Calculated properties

We ran r2SCAN on polonium dioxide (PoO₂) (P6₃/mmc) and found that its mean atomic volume is 32.1 A^3/atom. Experimentally, PoO2 (Fm-3m) has a volume of 14.93 Å³/atom (diffraction).

We ran r2SCAN on Li₃Pd₂Be₁₃ intermetallic (P6̄m2) and found that its computed bandgap energy is 0.00 eV.

When LiZrPdIn intermetallic (F4̄3m) (temperature: 600, bands: hse06, carriers: holes, doping: 19) is calculated with perturbation theory (r²SCAN), the electronic contribution to the dielectric constant as entered in AMSET is 20.5.

When ordered Sr₀.₅Ca₁.₅Cd (P6/mmm) is calculated with r2SCAN, the density is 3.10 g/cm^3, the energy above the lowest-energy combination of other phases is 116 meV/atom, the crystal binding energy relative to isolated atoms is 1.84 eV per atom and the density of states at the Fermi level is 0.79 per eV per atom.